MACE-MPA-0 (machine-learned potential) predicts that LaBa₃ [Pm3̄m] has a volume of 54 Å^3/atom. BEEF-vdW gives Cs2Bi2O5 [P1] (-2.25% uniaxial strain along [100], other dimensions held) a strain energy per atom of 3.397 meV/atom and a uniaxial stress (+ tensile, − compressive) of -1.780 GPa. PBEsol gives enargite (Cu₃AsS₄) (+1% biaxial strain in the (100) plane) (remark: without LO-TO splitting) a top zone-centre optical mode of 338 cm^-1. PET-OMAD-S (machine-learned potential) gives InGa5N6 [P31m] a formation energy of -0.5 eV atom⁻¹. PET-OMat-S+D3(BJ) (machine-learned potential) gives GeSiO₄ [Cmmm] (+4.5% shear strain between [001] and [100]) a strain energy per atom of 11.67 meV/atom and a shear stress σs of 9.530 GPa. LAK predicts that SnPb₂STeSe [Imm2] has a volume of 33 Å^3/atom. PBEsol gives SnCrO₂ [P6₃/mmc] (+1.5% biaxial strain in the (11-20) plane) (remark: doubtful: the average over energy may be far from the value at the Fermi level itself, and can even change the other way) a density of electronic states g(E) within roughly 0.2 eV on either side of the Fermi level of 0.169 states/eV per atom and a spin polarization near EF of 42.34 %. PBEsol gives Rh₂TiHf₃ [P4/mmm] a ρλ figure of merit for basal-plane transport of 9.733 10⁻¹⁶ Ω m², a ρλ along the c-axis of 25.05 10⁻¹⁶ Ω m², a Poisson's ratio (Hill) of 0.334, a longitudinal wave speed cL in a polycrystal of 4.375 km s⁻¹, a shear sound speed (polycrystalline) of 2.186 km s⁻¹ and an elastic-constant Debye temperature TD of 281.2 K. r2SCAN gives AgCuAl2Se4 [I-42m] a bulk modulus K of 67 GPa. LDA predicts that SiC (silicon carbide) [Imm2] (-1.5% biaxial strain in the (001) plane) has a calculated band gap of 0.3 eV. Experiment gives unstrained SiC (α, P63mc) a band gap of 2.99 eV (300 K, indirect). PBEsol+D3(BJ) predicts that BaAg2SnO4 [I222] (remark: doubtful: it includes the strain energy of another functional's geometry) has a formation energy of -1.3 eV atom⁻¹. PBEsol predicts that MgCdZn4Se2Te4 [C222] (+3.6% shear strain between [100] and [010]) (remark: without LO-TO splitting) has a top zone-centre optical mode of 286 cm^-1. r²SCAN+D4 gives K4SiCN4 [C2/m] (remark: doubtful: it includes the strain energy of another functional's geometry) an alloy formation enthalpy from the C2/m parent compounds K₂CN₂ and K₂SiN₂ of 27.27 meV/atom. PET-MAD-S 1.6 (machine-learned potential) predicts that Mg₃YCa₂ [P4/mmm] (remark: without LO-TO splitting) has a top zone-centre optical mode of 213 cm^-1. TASK gives InNaSiO₄ [I4̄] (remark: doubtful) a directionally averaged hole effective mass (harmonic mean) of 5.685 m_e. SevenNet-0 (machine-learned potential) predicts that In4AlGaN6 [Pm] has a formation energy of -0.2 eV atom⁻¹. LDA predicts that In₃Te₄ [R3̄m] (-1% biaxial strain in the (0001) plane) has a volume of 29 Å^3/atom. BEEF-vdW predicts that Ni2AuSn [Fm-3m] has a volume of 15 Å^3/atom. HISS gives Pb₂Sn₂CGe₃ [Pmm2] a calculated band gap of 0.0 eV. r2SCAN gives In₄P₂AsSb [I4̄] a directionally averaged hole effective mass (harmonic mean) of 0.086 m_e, a Voigt–Reuss–Hill shear modulus of 29.65 GPa, a VRH Young's modulus of 76.01 GPa, an elastic modulus C11 of 84.25 GPa and an elastic modulus C12 of 44.82 GPa. HSE06 gives BiNa₂Cs [R3̄m] a calculated band gap of 0.3 eV. MS0 predicts that AlMoTi₂N₂ [Imm2] (at 16 GPa) has a density of electronic states g(E) within roughly 0.2 eV on either side of the Fermi level of 0.600 states/eV per atom. BLYP gives ZrTe2 [Fd-3m] (remark: without LO-TO splitting) a top zone-centre optical mode of 187 cm^-1. HSE06 gives Mg2AuCu [P4/mmm] a density of electronic states g(E) within roughly 0.2 eV on either side of the Fermi level of 0.245 states/eV per atom and a mean Fermi speed of 12.58 10⁵ m/s. PBEsol predicts that NaAgGe2H6 [Pm] has a volume of 14 Å^3/atom. HSE06 predicts that fluorite-type Ga₂Pt (+1% uniaxial strain along [001]) has a volume of 18 Å^3/atom. In the lab, unstrained Ga2Pt (Fm-3m) shows a volume of 17.21 Å³/atom (diffraction). DD-RSH-CAM predicts that BeCsBr₃ [Cmc2₁] has a calculated band gap of 7.7 eV. revTPSS predicts that layered MoLiO₂ [R3̄m] (at 6 GPa) has a density of electronic states g(E) within roughly 0.2 eV on either side of the Fermi level of 0.240 states/eV per atom and a mean Fermi speed of 6.590 10⁵ m/s. PET-OMat-S (machine-learned potential) gives GaRu₃NbTi [Amm2] (-3% uniaxial strain along [001]) a strain energy per atom of 10.11 meV/atom and a uniaxial stress (+ tensile, − compressive) of -7.144 GPa. PBEsol gives Sc₂S₃ (scandium(III) sulfide) [Immm] (remark: without LO-TO splitting) a top zone-centre optical mode of 326 cm^-1. HSE06 gives SnHfCd₂O₆ [R3] (+1.5% biaxial strain in the (0001) plane) a calculated band gap of 3.5 eV. MACE-MPA-0 (machine-learned potential) predicts that BeOsPb [I4mm] has an elastic modulus C44 of 29.42 GPa, a Poisson's ratio (Hill) of 0.296, a longitudinal wave speed cL in a polycrystal of 3.591 km s⁻¹, a shear sound speed (polycrystalline) of 1.933 km s⁻¹ and an elastic-constant Debye temperature TD of 252.5 K.